formula	space group	system	functional	remark	B0 [GPa]	expt.
orthorhombic FeCo3	Pmmn, no. 59	-	PET-OMat-S (machine-learned potential)	-	142	-
cubic GdAu2Mg	Fm-3m, no. 225	lattice fixed to that of GdAu2Li	DFT-r2SCAN	-	99	-
tetragonal MnPd2In	I4/mmm, no. 139	-	MACE-MPA-0 (machine-learned potential)	doubtful: it relaxed to a cell whose proportions differ from the given one's by over 8%	128	-
rhombohedral ordered Zn0.6Hg0.4Se	R3m, no. 160	-	SevenNet-l3i5 (machine-learned potential)	-	50	-
B2 plutonium monotelluride	-	-	DFT-HSE06	doubtful	37	PuTe (Fm-3m): bulk modulus = 34 GPa (high-pressure X-ray diffraction)
Au4CuIn5	P3m1	-	PET-OMat-S (machine-learned potential)	-	59	-
tetragonal Sc5Tl3	P4/mmm, no. 123	-	MACE-MPA-0 (machine-learned potential)	doubtful: it relaxed to a cell whose proportions differ from the given one's by over 8%	60	-
tetragonal Ti3Ru2Al	P4/mmm, no. 123	lattice fixed to that of Ti3Cu2Al	DFT-HSE06	-	170	-
monoclinic Zr4HfWN6	C2/m, no. 12	-	DFT-PBEsol	-	170	-
orthorhombic TaWIrRh5	Amm2, no. 38	-	DFT-r2SCAN	-	311	-
trigonal SrMg2P2O8	P-3, no. 147	-	DFT-PBEsol	-	80	-
tetragonal Zr5Ni3	P4/mmm, no. 123	-	EAM (force field)	-	118	-
tetragonal Rb2MnI4	I4/mmm, no. 139	-	DFT-PBEsol	not the ground state	15	-
rhombohedral chromium dioxide	R3m, no. 160	-	r²SCAN+D3(BJ)	-	106	CrO2 (P42/mnm): bulk modulus = 235 GPa (powder, high-pressure X-ray diffraction)
rutile germanium dioxide	-	-	MACE-MPA-0 (machine-learned potential)	-	204	bulk modulus = 250 GPa (rutile type)
orthorhombic ZnHg2SSe2	Cmc2_1, no. 36	-	DFT-PBEsol	-	58	-